Calculated properties

## ErSn6V6 [Cmcm]
DFT (PBE) results
volume: 18.6 Å³/atom

## CsCl-type HgLa [Pm-3m]
r2SCAN meta-GGA results
volume: 29.6 Å³/atom
observed: volume = 28.25 Å³/atom (diffraction)

## Cu6Pt [R-3m], (0001) plane strained biaxially by -1%
r2SCAN meta-GGA results
volume: 12.1 Å³/atom

## FeMn [Pm-3m], uniaxial strain ∥ [111]: -3%
DFT (PBEsol) results
volume: 10.5 Å³/atom

## Ga2InO6Sc [R3], 46% unlike-species pairs, R3 ordering
DFT (PBEsol) results
volume: 11.0 Å³/atom

## GeSi [P3m1], (0001) plane strained biaxially by +0.75%
DFT (PBEsol) results
volume: 21.7 Å³/atom

## B3Ga2N3P2 [Cm], at 5 gigapascals
PET-MAD-S 1.6 (machine-learned potential) results
volume: 10.0 Å³/atom

## Hf2Al3C4 [P63/mmc]
r2SCAN meta-GGA results
volume: 11.7 Å³/atom